DFT results

| formula | space group | case | theory | remark | result | lab value |
|---|---|---|---|---|---|---|
| BSe | R-3m | (0001) plane strained biaxially by +1% | HSE06+D3(BJ) | - | theoretical direct gap Eg,dir 3.851 eV | - |
| Cu2HgSnSeSTe2 | P1 | - | PET-OMAD-S (machine-learned potential) | - | bulk elastic modulus 56 GPa | - |
| K2CaCdP2 | P-4m2 | - | PET-OMat-S (machine-learned potential) | - | bulk elastic modulus 27 GPa | - |
| BaZnOS | P63mc | - | r²SCAN | - | D_calc 4.849 g/cm3; mean nearest-neighbour distance 2.186 Å; a 4.057 Å; lattice constant c 12.05 Å; Zn-site bond distance averaged over the first neighbor shell 1.885 Å | - |
| delafossite YCuO2 | R-3m | - | r²SCAN | - | a 3.533 Å; lattice constant c 17.00 Å; D_calc 5.001 g/cm3; mean nearest-neighbour distance 1.927 Å; Y–neighbour distance averaged over the 6 closest atoms 2.283 Å | a = 3.53, c = 17.13 Å (3-layer polytype, powder) |
| trirutile-type MgBi2O6 | - | [001] axis strained by +3%, remaining dimensions unchanged | r²SCAN | - | softest optical mode frequency at q = 0 (negative if unstable) 69.25 cm⁻¹ | - |
| Hg2Ga2Se3Te | R3m | fixed In2Ga2Se3Te cell | r2SCAN+D3(BJ) | - | DOS near EF (about ±0.2 eV) 0.340 states/eV per atom | - |
| VS | Pnma | (001) plane strained biaxially by -0.5% | PBEsol | - | a 5.741 Å; b-axis lattice constant 3.134 Å; lattice constant c 5.742 Å; D_calc 5.336 g/cm3; mean nearest-neighbour distance 2.301 Å; d_min(S–first shell) 2.301 Å | VS (Pnma): a = 5.854, b = 3.31, c = 5.825 Å (diffraction, on the paper's own axes); unstrained VS (hexagonal, P63/mmc): density = 4.89 g/cm³ (theoretical density) |
| TiSi2C3 | P3m1 | 5 GPa | r²SCAN | - | a 3.128 Å; lattice constant c 15.55 Å; D_calc 3.532 g/cm3; mean nearest-neighbour distance 1.902 Å; d_min(Si–first shell) 1.845 Å; maximum distance from Si to its first-shell neighbors 1.905 Å | - |
| TaGe | I41md | - | HSE06 | without LO-TO splitting | ω_max(Γ) 262 cm⁻¹ | - |
| ScBiSb2Se2Te4 | Pm | (010) plane strained biaxially by +0.5% | rVV10 | - | atomic volume 32.1 Å³ per atom | - |
| La3YO8 | Cm | - | HSE06 | - | softest optical mode frequency at q = 0 (negative if unstable) 106.0 cm⁻¹ | - |
| ZrSn2Te6 | R-3 | - | HSE06+D3(BJ) | - | softest optical mode frequency at q = 0 (negative if unstable) 17.09 cm⁻¹ | - |
| Au6ZnCu2 | P-1 | - | HSE06 | - | formation energy from the elements -0.11 eV/atom | - |
| MoPt3 | Pmmn | (100) plane strained biaxially by +1.6% | HSE06 | without LO-TO splitting | ω_max(Γ) 195 cm⁻¹ | - |
| Ga3Al3P2Sb4 | P3m1 | fixed Ga3Al3As2Sb4 cell | LAK | - | theoretical VBM–CBM gap 0.00 eV | - |
| MoWIrNi | Fmmm | - | r²SCAN | - | formation energy from the elements -0.12 eV/atom | - |
| YPd2Al | P63/mmc | +3.38% shear strain between [11-20] and [1-100] | PBEsol | without LO-TO splitting | ω_max(Γ) 307 cm⁻¹ | - |
| CrHfAs2 | P-3m1 | (0001) plane strained biaxially by +2% | PBEsol | - | total magnetic moment per atom 0.00 μB/atom | - |
| Zr5In | P-62m | - | PET-OMat-S (machine-learned potential) | - | formation energy from the elements -0.11 eV/atom | - |
| SrLaIr | Cmcm | fixed SrLaCo cell | r²SCAN | - | softest optical mode frequency at q = 0 (negative if unstable) 29.37 cm⁻¹ | - |
| NbFeCoSi | F-43m | - | BEEF-vdW | - | DOS near EF (about ±0.2 eV) 0.293 states/eV per atom; mean carrier speed at the Fermi energy 2.457 10⁵ m/s; spin polarisation near the Fermi level 90.78 %; G_VRH 77.14 GPa; VRH Young's modulus 206.9 GPa; elastic stiffness coefficient c11 290.0 GPa | - |
| CdHgSeTe | P-6m2 | - | HISS | - | theoretical direct gap Eg,dir 1.053 eV | - |
| MoNiGe | Imma | - | PBEsol | - | bulk elastic modulus 237 GPa | - |